Simulation summary

Crystal & Symmetry & Case & Method & Superconducting temperature by isotropic Eliashberg theory [K] & lab value \\
\hline
monoclinic Sr$_2$PdAl$_2$ & C2/c, no. 15 & - & isotropic Eliashberg theory in r2SCAN & 0.3 & - \\
rhombohedral Y$_2$AgAl$_3$ & R$\bar{3}$m, no. 166 & spin-orbit: if heavy & isotropic Eliashberg theory in r2SCAN & 0.1 & - \\
Zr2TcRu & Fm-3m & - & isotropic Eliashberg theory in PBEsol & 0.0 & - \\
DyRu₂Si₂ & I4/mmm & - & isotropic Eliashberg theory in r2SCAN & 0.0 & - \\
orthorhombic Sc$_3$Ni$_2$Si$_3$ & Cmcm, no. 63 & - & isotropic Eliashberg theory in r2SCAN & 0.0 & - \\
cubic Pt$_7$Sb & Fm$\bar{3}$m, no. 225 & - & isotropic Eliashberg theory in PBEsol & 0.8 & - \\
NbRh7 & Fm-3m & - & isotropic Eliashberg theory in r2SCAN & 0.2 & - \\
tetragonal BaPdGa$_6$ & P4/mmm, no. 123 & - & isotropic Eliashberg theory in r2SCAN & 0.7 & - \\
orthorhombic Ca$_2$GaSi$_3$ & Imm2, no. 44 & - & isotropic Eliashberg theory in PBEsol & 1.7 & - \\
rhombohedral Sc$_3$Ti$_5$N$_8$ & R$\bar{3}$m, no. 166 & - & isotropic Eliashberg theory in r2SCAN & 3.7 & - \\
B20 NiSi & - & - & isotropic Eliashberg theory in r2SCAN & 0.0 & - \\
Zr2NbC2 & C2/m & - & isotropic Eliashberg theory in r2SCAN & 0.6 & - \\
Er2Ni2Cd & P4/mbm & - & isotropic Eliashberg theory in r2SCAN & 1.0 & - \\
CdI2-type ZrTe$_2$ & - & - & isotropic Eliashberg theory in PBEsol & 0.2 & - \\
cubic Ni$_3$Sn$_7$ & Im$\bar{3}$m, no. 229 & - & isotropic Eliashberg theory in PBEsol & 2.0 & - \\
trigonal Sc$_3$AsS$_2$ & P$\bar{3}$m1, no. 164 & spin-orbit: if heavy & isotropic Eliashberg theory in r2SCAN & 1.5 & - \\
monoclinic Ho$_2$Ir$_2$Si & C2/c, no. 15 & - & isotropic Eliashberg theory in r2SCAN & 3.6 & - \\
rock-salt ScP & - & - & isotropic Eliashberg theory in r2SCAN & 0.0 & - \\
YZr4N4 & I4/m & - & isotropic Eliashberg theory in r2SCAN & 4.0 & - \\
rock-salt InAs & Fm$\bar{3}$m, no. 225 & - & isotropic Eliashberg theory in r2SCAN & 8.2 & - \\
orthorhombic CuS$_2$ & Pnnm, no. 58 & - & isotropic Eliashberg theory in r2SCAN & 0.5 & CuS2 (Pa-3): superconducting temperature 1.5 K (by resistivity and heat capacity, on a single crystal) \\
tetragonal ScMgMo & P4/nmm, no. 129 & - & isotropic Eliashberg theory in r2SCAN & 0.0 & - \\
orthorhombic Y$_2$Ge & Cmcm, no. 63 & spin-orbit: if heavy & isotropic Eliashberg theory in r2SCAN & 0.0 & - \\
orthorhombic Sc$_2$NiGaGe$_5$ & Amm2, no. 38 & - & isotropic Eliashberg theory in r2SCAN & 1.0 & - \\